Computed values

Q: What does GGA-PBEsol give for alpha-Ga (at 5 GPa) (remark: doubtful)?
A: The unit-cell edge length b is 7.443 angstrom.
Experimentally, Ga (Cmce) has a = 4.511, b = 7.645, c = 4.517 Å (diffraction, on the paper's own axes).